Calculated properties

We ran SevenNet-l3i5 (machine-learned potential) on Ag4Au3PdSc4 [Imm2, orthorhombic] and found that its formation energy from the elements is -0.61 eV/atom.

We ran DFT (r2SCAN) on In3Se [R-3m, rhombohedral] and found that its basal-plane resistivity scaling figure of merit (ρ_0λ) is 15.93 10⁻¹⁶ Ω m² and its out-of-plane (c-axis) ρλ product is 14.56 10⁻¹⁶ Ω m².

We ran DFT-PBEsol on Pd2TlRbCs2S4 [Cm, monoclinic] (applied [001]–[010] shear of +2.25%) (remark: doubtful) and found that its mean clamped-ion dielectric constant is 7.449 and its mean long-wavelength refractive index is 2.729.

We ran PET-OMAD-S (machine-learned potential) on Al5P2As2Bi [R3m, rhombohedral] (biaxially strained by -1.5% in the (0001) plane, cell otherwise fixed) (remark: without LO-TO splitting) and found that its ω_max(Γ) is 445 cm⁻¹.

When chalcopyrite MgSnAs2 [I-42d] is calculated with DFT-PBEsol, the calculated E_g^dir is 0.473 eV.

We ran hybrid DFT (HSE06) on GaZr4N2S [P-6m2, hexagonal] and found that its near-Fermi-level density of states (DOS, window half-width ≈ 0.2 eV) is 0.324 states/eV per atom.

When SnCdPb2Te4 [P4mm, tetragonal] (biaxially strained by -1.6% in the (110) plane) is calculated with DFT-PBEsol, the near-Fermi-level density of states (DOS, window half-width ≈ 0.2 eV) is 0.130 states/eV per atom, the strain-induced change in total energy is 6.791 meV per atom and the ⟨σ_∥⟩ (tension positive) is -2.268 GPa.

We ran DSH on SnSe [P21/m, monoclinic] and found that its calculated band gap E_g is 0.40 eV. As measured, SnSe (Pnma) has a band gap of 0.88 eV (polycrystal, 95% dense, UV-Vis-NIR reflectance).